DFT results

Task: estimate the PBE+D3+SOC result for a free-standing 2D crystal of TlGaSeTe [P6$_3$mc] (2 layers).
Answer: work function Φ 4.68 eV

Q: What does r2SCAN give for a neutral Si vacancy defect (site 1 of 4) in Sn$_2$Si$_4$C$_5$Ge [P3m1] (36-atom cell)?
A: The largest displacement of a host atom is 0.380 Å.

Task: estimate the PBEsol result for Nb$_3$B$_2$ [P4/mbm].
Answer: density of states within about 0.2 eV of the Fermi energy 0.289 states/eV per atom

Q: What does WC give for BaSbO$_2$Cl [Cmcm]?
A: The formation enthalpy is -2.14 eV/atom.

Q: What does PBE give for a (001) slab of B20 manganese silicide (6.8 Å film)?
A: The work function Φ is 4.29 eV.

Q: What does PBE give for a (001) slab of rock salt zirconium(IV) carbide [Fm$\bar{3}$m] (9.4 Å film)?
A: The mean distance to the closest neighbouring atom is 2.303 Å, the slab thickness between the outermost nuclei is 7.041 Å and the minimum interatomic distance is 2.255 Å.

Task: estimate the PBEsol result for TiCoNiSi$_2$ [I$\bar{4}$m2].
Answer: lattice parameter a 3.565 Å, cell length c 9.828 Å, crystallographic density D$_x$ 5.895 g cm⁻³, mean distance to the closest neighbouring atom 2.330 Å and minimum interatomic distance 2.222 Å

Q: What does PBEsol give for CsCl-type caesium bromide [Pm$\bar{3}$m]?
A: The lattice parameter a is 4.247 Å.
As measured, it has a = 4.287 Å (CsCl type, 288 K).

Task: estimate the LAK result for BaSrPb6 [Fm-3m] (remark: doubtful: it includes the strain energy of another functional's geometry).
Answer: formation enthalpy -0.36 eV/atom

Q: What does r2SCAN give for a neutral Sn-on-Hf antisite in Hf2CSn MAX phase [P63/mmc] (32-atom cell)?
A: The density of states within about 0.4 eV of the Fermi energy is 0.328 states/eV per atom.

Q: What does LDA give for a (0001) slab of La$_3$Sc [P6$_3$/mmc] (5.7 Å film)?
A: The mean distance to the closest neighbouring atom is 3.246 Å, the slab thickness between the outermost nuclei is 2.661 Å and the minimum interatomic distance is 3.246 Å.

Q: What does PBEsol give for half-Heusler TiPtGe [F$\bar{4}$3m]?
A: The lattice parameter a is 5.918 Å, the crystallographic density D$_x$ is 10.11 g cm⁻³, the mean distance to the closest neighbouring atom is 2.563 Å and the minimum interatomic distance is 2.563 Å.
In experiments on TiPtGe (F-43m), a = 5.935 Å (powder, diffraction).

Task: estimate the PBEsol result for a (0001) slab of Co$_2$Ni [P$\bar{3}$m1] (12.0 Å film).
Answer: mean distance to the closest neighbouring atom 2.425 Å, slab thickness between the outermost nuclei 9.983 Å and minimum interatomic distance 2.417 Å

Q: What does LDA give for PtCuSn$_2$ [P$\bar{3}$m1]?
A: The average volume per atom is 18.8 Å³/atom.

Task: estimate the PBE result for a (11$\bar{2}$0) slab of layered hexagonal aluminium nitride (13.2 Å film).
Answer: calculated minimum direct band gap 2.143 eV
Experiment gives AlN (F-43m) a smallest direct gap of 5.93 eV (film, spectroscopic ellipsometry).

Task: estimate the PBE+D3(BJ) result for Hf$_3$S$_4$Se$_2$ [C2/m].
Answer: hole effective mass (harmonic mean over directions) 0.293 m₀

Q: What does PET-OMat-S+D3(BJ) (machine-learned potential) give for Ga$_6$P$_3$Sb$_2$As [C2]?
A: The formation enthalpy is -0.23 eV/atom.

Task: estimate the PET-OMAD-S (machine-learned potential) result for Sn$_2$GeSi [P3m1] (remark: without LO-TO splitting).
Answer: top zone-centre optical mode 319 cm⁻¹

Task: estimate the r2SCAN+D3(BJ) result for Ga substituting for Ti in a sheet of ZrTiP2Cl2 (1 in every 6 substituted) (remark: doubtful).
Answer: electron affinity 6.02 eV

Q: What does r2SCAN give for a (110) slab of zinc blende iron mononitride (8.9 Å film) (remark: doubtful)?
A: The work function Φ is 4.91 eV.

Q: What does HSE06 give for Cd$_5$Hg$_2$ZnSe$_8$ [P1]?
A: The calculated widest gap in the density of states around E$_F$ is 1.093 eV and the calculated highest occupied to lowest unoccupied eigenvalue gap is 1.093 eV.

Task: estimate the PBEsol result for lead metagermanate [C2/m].
Answer: lattice parameter a 13.51 Å, unit cell dimension b 3.041 Å, cell length c 7.412 Å, crystallographic density D$_x$ 7.904 g cm⁻³, mean distance to the closest neighbouring atom 1.940 Å and ∠(a, c) of the conventional cell 115.3 deg
In experiments on PbGeO3 (phase not stated), the density is 6.54 g/cm³ (single crystal).

Q: What does PBEsol give for a (100) slab of tetragonal rutile vanadium(IV) oxide (11.3 Å film)?
A: The surface energy per unit area is 0.70 J/m^2.

Q: What does PET-OMat-S (machine-learned potential) give for a (001) slab of Ti$_2$NbN$_3$ [Immm] (4.5 Å film)?
A: The surface energy per unit area is 2.46 J/m^2.